Calculated properties

Na₂CuF₄ (0 1 0) in P2₁/c (13.8 Å film) was studied in PBEsol, where its magnetization M equals 0.14 μB per atom. Within PBE, TiCrN2 in P4/mmm is found to have a magnetization M of 0.61 μB per atom. Within r2SCAN, MoTe2 in Pa-3 is found to have a magnetization M of 0.68 μB per atom. Within PBEsol, the (11-20) surface of HoScSb2 in R-3m (4.2 Å film) is found to have a magnetization M of 0.96 μB per atom. Within PBEsol, B2 iron monoaluminide (1 1 0) (10.1 Å film) is found to have a magnetization M of 0.60 μB per atom. TiFeB₂ (1 0 0) in Pmn2₁ (7.5 Å film) was studied in PBE (remark: not the ground state), where its magnetization M equals 0.22 μB per atom. A two-dimensional (2D) nanosheet of MnP₂SnSe₄S₂ was studied in PBE, where its magnetization M equals 0.50 μB per atom. CaCoSi₂O₆ in C2/c was studied in r2SCAN, where its magnetization M equals 0.30 μB per atom. When Fe0.25Co0.25Ni0.25Pt0.25 (alloy, Fm-3m) is measured, the saturation moment per atom is 1.464 μB (magnetization isotherm at 50 K). Within PBE, FeCoPtNi in R3m is found to have a magnetization M of 1.36 μB per atom. Tl₂VCS in P6̄m2 was studied in r2SCAN+rVV10 (remark: doubtful), where its magnetization M equals 0.20 μB per atom. Within PBEsol, HfNb2MnP2 in Pmn21 is found to have a magnetization M of 0.31 μB per atom. Within LDA, Fe₃Co (0 1 0) in Immm (5.9 Å film) is found to have a magnetization M of 2.46 μB per atom. L12-ordered CoPd₃ (1 1 1) (8.9 Å film) was studied in LDA (VWN), where its magnetization M equals 0.78 μB per atom. NbFeZn₂ (1 1 0) in P4/mmm (7.7 Å film) was studied in BLYP, where its magnetization M equals 0.60 μB per atom. FeNiB in Ima2 was studied in LDA, where its magnetization M equals 0.59 μB per atom. Within PBE, a (001)-oriented slab of nickel(II) oxide (about 8 Å thick) (remark: not the ground state) is found to have a magnetization M of 0.89 μB per atom. A (100)-oriented slab of cobalt aluminide (about 8 Å thick (on the ordered crystal's own axes), with Ga for the outermost Al) was studied in WC, where its magnetization M equals 0.36 μB per atom. Within PBE, a two-dimensional (2D) nanosheet of VSnS₂Se₂ is found to have a magnetization M of 0.15 μB per atom. Within LDA, CdCuGeO4 in Pmc21 is found to have a magnetization M of 0.14 μB per atom. BaSrCuO₃ (1 0 0) in Pmmn (7.4 Å film) was studied in PBE (remark: doubtful), where its magnetization M equals 0.00 μB per atom. Within PBEsol, BaCr₂As₂ (1 0 1) in I4/mmm (11.4 Å film) (remark: not the ground state) is found to have a magnetization M of 0.89 μB per atom. Within PBEsol, a (110)-oriented slab of FeCo (about 10 Å thick, with Mn for the outermost Co) is found to have a magnetization M of 2.43 μB per atom. Within PBEsol, NbMn (0 1 0) in Cmmm (13.4 Å film) is found to have a magnetization M of 0.33 μB per atom. TiVO₄ in I4̄m2 was studied in PBE, where its magnetization M equals 0.17 μB per atom. YMn₆SnGe₅ in P6̄m2 was studied in PBE, where its magnetization M equals 0.91 μB per atom. Within r2SCAN, VGeSn (0 1 0) in Fdd2 (4.5 Å film) is found to have a magnetization M of 0.13 μB per atom. MnFe₂Co in P4mm was studied in r2SCAN, where its magnetization M equals 2.52 μB per atom. Experiment gives Co (Fm-3m) a saturation moment per atom of 1.7 μB (close-packed cubic). Within PBEsol, Co in Fm-3m is found to have a magnetization M of 1.60 μB per atom. Within LDA, TiCo in Pm3̄m (remark: doubtful) is found to have a magnetization M of 0.11 μB per atom. Within PBEsol, manganese arsenide (1 0 0) in Pnma (8.1 Å film) is found to have a magnetization M of 1.33 μB per atom. Within r2SCAN, ordered MnSb₀.₂₅As₀.₇₅ in P6̄m2 is found to have a magnetization M of 1.72 μB per atom. Within PBE, NiAs-type CrSb in P63/mmc (remark: doubtful: a reported test of magnetic order or of stability may not show what is said of it) is found to have a magnetization M of 1.40 μB per atom.